Calculated properties

We ran PBEsol on an atomically thin sheet of GePtS2Se2 (P2/m, No. 10) (1 layer) and found that its theoretical electronic band gap is 1.1 eV.
When a hcp Hf(11-20) slab (6.4 Å film) is calculated with r2SCAN (remark: doubtful: it includes the strain energy of another functional's geometry), the surface energy per unit area is 2.0 J/m².
When a wurtzite CdSe(10-10) slab (14.9 Å film) is calculated with WC, the ionization energy is 5.7 eV. In the lab, CdSe (wurtzite, P63mc) shows an ionisation energy of 6.62 eV (photothreshold).
When the La-Mn-Ga compound La2MnGa6 (Fm-3m, No. 225) is calculated with PBEsol, the lattice parameter a is 8.881 angstrom, the crystal density is 7.122 g/cm3, the average nearest-neighbor distance ⟨dNN⟩ is 2.640 angstrom and the smallest interatomic separation is 2.493 angstrom.
We ran r2SCAN+D3(BJ) on an ordered CsBr0.5I0.5(110) slab (P4/mmm, No. 123) (15.5 Å film) and found that its E_vac − E_CBM is 1.0 eV.
When YPtSb (yttrium platinum antimonide) (F-43m, No. 216) is calculated with r2SCAN+rVV10, the mean atomic volume is 24 Å³ per atom. Experimentally, it has a volume of 23.05 Å³/atom (diffraction).
We ran LDA on a (100) slab of Pd-Pt compound PdPt (P4/nmm, No. 129) (4.1 Å film) and found that its surface energy per unit area is 2.4 J/m².
When O substituting for C in a sheet of C (1 in 32) is calculated with PBEsol, the lattice parameter a is 2.459 angstrom, the geometric thickness (center to center of the outermost atoms) is 0.000 angstrom, the mean dopant–neighbour distance over the 3 closest atoms is 1.476 angstrom and the relative change in area per atom is -0.068 %.
When the Fe-Pt-Pd compound Fe2PtPd (Pmmm, No. 47) is calculated with SevenNet-0 (machine-learned potential), the Voigt–Reuss–Hill shear modulus is 60.85 GPa and the aggregate Young's modulus Y (VRH) is 158.2 GPa.
When the Fe-Co-Pt-Ni compound Fe3CoPtNi (P3m1, No. 156) is calculated with PET-OMat-S (machine-learned potential), the frequency of the lowest Γ-point optical mode (negative values denote imaginary frequencies) is 114.2 1/cm.
When a (111)-oriented slab of NiAs2 (nickel arsenide) (about 10 Å thick) is calculated with PBEsol (remark: doubtful), the near-Fermi-level density of states (DOS, window half-width ≈ 0.2 eV) is 0.455 states/eV per atom.
We ran r2SCAN on In2GeSiO7 (Cm, No. 8) (remark: doubtful: it includes the strain energy of another functional's geometry) and found that its ΔEf is -2.2 eV atom⁻¹.
When a neutral titanium monovacancy in BaPbTi2O6 (barium lead titanium oxide) (Imm2, No. 44) (30-atom cell) is calculated with PBE, the mean radial shift ⟨Δr⟩ of the defect's first neighbours (negative if inward) is 0.278 angstrom and the largest host-atom relaxation distance is 0.977 angstrom.
We ran PW91 on a (100) slab of BaSrRuO4 (barium strontium ruthenium oxide) (I4mm, No. 107) (9.7 Å film) and found that its near-Fermi-level density of states (DOS, window half-width ≈ 0.2 eV) is 0.688 states/eV per atom.
We ran rigid-ion Morse (force field) on BaSrTiSnO6 (Pmm2, No. 25) (remark: doubtful) and found that its Voigt–Reuss–Hill shear modulus is 90.87 GPa, its aggregate Young's modulus Y (VRH) is 229.2 GPa, its maximum zone-centre phonon frequency ω_max of the modelled cell is 751.5 1/cm, its Poisson's ratio (Voigt–Reuss–Hill average) is 0.261, its polycrystalline P-wave velocity is 6.738 km/s and its polycrystalline transverse sound velocity is 3.832 km/s.
We ran HSEsol on a neutral germanium monovacancy (site 2 of 2) in ordered Mg0.5Zn0.5GeSb2 (I-4, No. 82) (32-atom cell) and found that its highest spin magnetic moment among all atomic sites is 0.000 Bohr magnetons.
We ran r2SCAN on the Rh-Co compound RhCo4 (I4/m, No. 87) and found that its total magnetic moment per atom is 1.7 Bohr magnetons per atom.
When ordered InSb0.5As0.5 (P-4m2, No. 115) is calculated with optB88-vdW, the bulk modulus K is 42 GPa.
When YTe3 (yttrium telluride) (Cmcm, No. 63) is calculated with vdW-DF-cx (remark: doubtful: it includes the strain energy of another functional's geometry), the ΔEf is -1.0 eV atom⁻¹.
When tin replacing arsenic in AlAs (aluminum arsenide) (I-4m2, No. 119) (under +1.5% of biaxial strain in the (001) plane, 1 in 27) is calculated with PBE (remark: doubtful: the moment doesn't fit the electron count, so bands are partly filled on this k-mesh), the theoretical maximum bandgap in the neighbourhood of the Fermi energy is 0.863 eV and the theoretical energy gap between occupied and unoccupied states is 0.000 eV. Experiment gives undoped AlAs (F-43m) a band gap of 2.16 eV (298 K).
When a neutral Au-on-Ag antisite (next to 12 Ag) in AuAg3 (P-6m2) (36-atom cell) is calculated with PBEsol, the near-Fermi-level density of states (DOS, window half-width ≈ 0.4 eV) is 0.310 states/eV per atom.
We ran PET-OMat-S+D3(BJ) (machine-learned potential) on bismuth replacing tellurium in a sheet of MoSTe (1 in 12) and found that its substitution energy E_sub is 0.9 eV.
We ran PBEsol on ordered MgSn0.5Si0.25Ge0.25N2 (P1, No. 1) and found that its me* is 0.23 m0.
We ran PBEsol on the (11-20) surface of SiSn (P63/mmc) (3.8 Å film) and found that its work function φ is 4.8 eV.
When a (11-20) slab of BaSi2 (barium silicide) (P6/mmm, No. 191) (8.2 Å film) is calculated with PET-MAD-S 1.6 (machine-learned potential), the surface energy per unit area is 0.4 J/m².
We ran PBE on a (10-10) slab of TiMoN2 (titanium molybdenum nitride) (P-3m1, No. 164) (9.8 Å film) (remark: doubtful: it includes the strain energy of another functional's geometry) and found that its surface energy per unit area is 1.9 J/m².
When GaAlN2 (Cm) is calculated with PBE, the theoretical electronic band gap is 2.8 eV.
We ran LDA on an alpha-CsReO4(001) slab (I4_1/amd, No. 141) (14.7 Å film) (remark: doubtful: it includes the strain energy of another functional's geometry) and found that its surface energy per unit area is 0.2 J/m².
When a BaCO3(001) slab (Pnma, No. 62) (17.8 Å film) is calculated with LDA, the E_vac − E_CBM is 0.7 eV.
When an ordered Ge0.5Si0.5O2(010) slab (P2_1/c, No. 14) (8.7 Å film) is calculated with PBE, the surface energy per unit area is 0.8 J/m².
When a neutral nitrogen monovacancy in HfNbCN (R3m, No. 160) (28-atom cell, from the pure elements) is calculated with r2SCAN (remark: doubtful), the energy of formation is 2.7 eV.
When a (001) slab of TiN (titanium nitride) (10.6 Å film) is calculated with r2SCAN, the work function φ is 2.8 eV. When TiN (Fm-3m) is measured, the work function is 3.74 eV (approximate value).